Calculated properties

Compound, Symmetry, Case, Theory, Remark, Result, observed
Bi2PS, No. 166, -, AM05, doubtful, density of states within about 0.2 eV of the Fermi level 0.454 states/eV per atom, -
Sc4Sb2SiP, No. 164, -, HISS, -, density of states within about 0.2 eV of the Fermi level 0.260 states/eV per atom, -
Ni8AgAu, No. 10, -, HSE06 hybrid DFT, -, density of states within about 0.2 eV of the Fermi level 0.230 states/eV per atom; spin polarisation near the Fermi level -15.99 %; largest spin moment on one atom 1.123 μB, -
Co2PtGeSi2, P4/mmm, on the lattice of Co2NiGeSi2, PBEsol+SOC, -, density of states within about 0.2 eV of the Fermi level 0.793 states/eV per atom, -
Mo2Al3, No. 139, (001) in-plane biaxial strain of -2.4%, rSCAN, -, density of states within about 0.2 eV of the Fermi level 0.545 states/eV per atom, -
V5Ge, No. 65, -, optB88-vdW, "doubtful: the average over energy may be far from the value at the Fermi level itself, and can even change the other way", density of states within about 0.2 eV of the Fermi level 0.939 states/eV per atom, -
FeNi, No. 123, lattice fixed to that of FePt, DFT-LDA, -, density of states within about 0.2 eV of the Fermi level 0.832 states/eV per atom; mean Fermi velocity 3.951 10⁵ m/s; spin polarisation near the Fermi level -58.82 %; largest spin moment on one atom 2.734 μB, "unstrained FeNi (alloy, Fm-3m): ordered moment 2.6 μB (for Fe, neutron diffuse scattering)"
InB2P2Sb, No. 156, lattice fixed to that of GaB2P2Sb, MS2, -, density of states within about 0.2 eV of the Fermi level 0.108 states/eV per atom, -
PbZnS2, No. 123, -, r2SCAN meta-GGA, -, density of states within about 0.2 eV of the Fermi level 0.171 states/eV per atom; mean Fermi velocity 7.566 10⁵ m/s, -
HfTe, P4/nmm, +1.2% biaxial strain in the (001) plane, rVV10, -, "density of states within about 0.2 eV of the Fermi level 0.692 states/eV per atom; mean Fermi velocity 3.001 10⁵ m/s; energy relative to the unstrained cell 4.370 meV/atom; mean in-plane stress, positive in tension 2.274 GPa", -
HgInAs, No. 12, uniaxially strained by -1.2% along [001], DFT-LDA, -, density of states within about 0.2 eV of the Fermi level 0.311 states/eV per atom, -
h-TiAl2, -, pressure: 3 GPa, DFT-LDA, -, density of states within about 0.2 eV of the Fermi level 0.439 states/eV per atom, -
TaAu3, No. 139, -, r²SCAN+SOC, -, density of states within about 0.2 eV of the Fermi level 0.343 states/eV per atom; mean Fermi velocity 5.627 10⁵ m/s, -
RuPtAgAl, No. 216, -, r2SCAN meta-GGA, "doubtful: the average over energy may be far from the value at the Fermi level itself, and can even change the other way", density of states within about 0.2 eV of the Fermi level 0.845 states/eV per atom, -
Pd6AgAl2, No. 69, -, GGA-PBEsol, -, density of states within about 0.2 eV of the Fermi level 0.354 states/eV per atom; shear modulus (Hill average) 51.21 GPa; Young's modulus (Hill average) 140.1 GPa; Poisson's ratio (Hill average) 0.368; longitudinal speed of sound in a polycrystal 4.908 km/s; transverse speed of sound in a polycrystal 2.243 km/s, -
Hf4AlCN4, No. 107, lattice fixed to that of Hf4CrCN4, r2SCAN meta-GGA, -, density of states within about 0.2 eV of the Fermi level 0.197 states/eV per atom, -
Ag2Cu3PdSn2, No. 6, -, DFT-LDA, -, density of states within about 0.2 eV of the Fermi level 0.321 states/eV per atom, -
HfTi5Sn4, No. 83, -, WC, -, density of states within about 0.2 eV of the Fermi level 0.926 states/eV per atom, -
LaPd4Si, No. 65, -, DFT-LDA, -, density of states within about 0.2 eV of the Fermi level 0.458 states/eV per atom, -
UHg2, P6/mmm, +3.6% biaxial strain in the (0001) plane, r2SCAN meta-GGA, -, "density of states within about 0.2 eV of the Fermi level 0.652 states/eV per atom; mean Fermi velocity 3.642 10⁵ m/s; spin polarisation near the Fermi level 41.46 %; largest spin moment on one atom 3.178 μB; energy relative to the unstrained cell 27.21 meV/atom; mean in-plane stress, positive in tension 4.918 GPa", -
Ru4Pt3, No. 44, -, GGA-PBEsol, -, density of states within about 0.2 eV of the Fermi level 1.066 states/eV per atom, -
CuAl8, I4/mmm, -1% biaxial strain in the (001) plane, WC, -, density of states within about 0.2 eV of the Fermi level 0.321 states/eV per atom, -
CuTiS3, P21/m, -, HSE06 hybrid DFT, -, density of states within about 0.2 eV of the Fermi level 0.208 states/eV per atom, -
IrNi7, Fm-3m, -, DFT-LDA, -, density of states within about 0.2 eV of the Fermi level 1.883 states/eV per atom; spin polarisation near the Fermi level -41.55 %; largest spin moment on one atom 0.726 μB, -